{"formula": "tetragonal KLiMgS2", "sg": "I-4m2", "xc": "r2SCAN+rVV10", "volume [Å³/atom]": 21.8}
{"formula": "rhombohedral Au5Sn", "sg": "R32", "xc": "PBE", "volume [Å³/atom]": 18.9, "experiment": "volume = 17.88 Å³/atom (diffraction)"}
{"formula": "triclinic Hg2MoO4·H2O", "sg": "P-1", "case": "NSP calculation", "xc": "r2SCAN+rVV10", "volume [Å³/atom]": 13.5}
{"formula": "monoclinic GeSi2O6", "sg": "P2_1", "xc": "r2SCAN", "volume [Å³/atom]": 14.4}
{"formula": "hexagonal Na2PdGa", "sg": "P6_3/mmc", "xc": "r2SCAN", "volume [Å³/atom]": 21.8}
{"formula": "tetragonal SrPtSiN", "sg": "P4/nmm", "xc": "r2SCAN", "volume [Å³/atom]": 17.1}
{"formula": "Ra2TiO4", "sg": "Cmcm", "xc": "r2SCAN+rVV10", "volume [Å³/atom]": 16.3}
{"formula": "CsKTeS2", "sg": "Cmc21", "xc": "r2SCAN+rVV10", "volume [Å³/atom]": 32.4}
{"formula": "monoclinic NbO2(ClO2)", "sg": "Pc", "xc": "r2SCAN+rVV10", "volume [Å³/atom]": 14.6}
{"formula": "orthorhombic CoSCl", "sg": "Pmmn", "xc": "r2SCAN+rVV10", "volume [Å³/atom]": 17.6}
{"formula": "V3Sn", "sg": "Cmcm", "xc": "r2SCAN", "volume [Å³/atom]": 15.7, "experiment": "V3Sn (Pm-3n): volume = 15.23 Å³/atom (diffraction)"}
{"formula": "trigonal NbO2F", "sg": "P3m1", "xc": "r2SCAN", "volume [Å³/atom]": 16.4}